{"compound": "ZnSnPAs", "space_group": "Pmm2", "method": "PET-OMat-S (machine-learned potential)", "softest optical mode frequency at q = 0 (negative if unstable) [cm^-1]": 67.71}
{"compound": "Li4ZrCO6", "space_group": "C2", "system": "on the lattice of Li4TiCO6", "method": "PBEsol", "remark": "doubtful", "harmonic mean of the directional hole effective masses [m0]": 1.913}
{"compound": "LiCd5O3F5", "space_group": "R3m", "method": "PBEsol", "volume per atom [Å3/atom]": 15}
{"compound": "ordered GaP0.2As0.8", "space_group": "I-4m2", "system": "on the lattice of Al5PAs4", "method": "PBEsol", "mean distance to the closest neighbouring atom [angstrom]": 2.436, "average nearest-neighbor distance at the 4-coordinate Ga site [angstrom]": 2.442}
{"compound": "MgSiN2", "space_group": "R3m", "system": "-1.5% biaxial strain in the (0001) plane", "method": "SCAN", "volume per atom [Å3/atom]": 10}
{"compound": "hexagonal Ni2In", "space_group": "P63/mmc", "method": "LDA", "volume per atom [Å3/atom]": 13, "experiment": "volume = 12.97 Å³/atom (diffraction)"}
{"compound": "ordered Hf0.5Zr0.5SiO4", "space_group": "C222", "system": "+1% uniaxial strain along [100]", "method": "LDA", "volume per atom [Å3/atom]": 11}
{"compound": "ordered Na0.5Li0.5NbO3", "space_group": "R3", "system": "-2% uniaxial strain along [0001]", "method": "PET-OMAD-S+D3(BJ) (machine-learned potential)", "elastic strain energy [meV per atom]": 2.373, "longitudinal stress in uniaxial tension (+) or compression (−) [GPa]": -3.445}
{"compound": "cubic InN", "method": "optB88-vdW", "volume per atom [Å3/atom]": 16, "experiment": "InN (P63mc): volume = 15.39 Å³/atom (diffraction)"}
{"compound": "Al3InN4", "space_group": "Cm", "method": "PBEsol", "theoretical E_gap [eV]": 2.2}
{"compound": "WC-type NbN", "system": "at 12 GPa", "method": "rSCAN", "volume per atom [Å3/atom]": 11, "experiment": "NbN (P-6m2) at ambient pressure: volume = 10.44 Å³/atom (diffraction)"}
{"compound": "Tb2BiO2", "space_group": "I4/mmm", "system": "+1.5% biaxial strain in the (100) plane", "method": "PBE", "volume per atom [Å3/atom]": 21}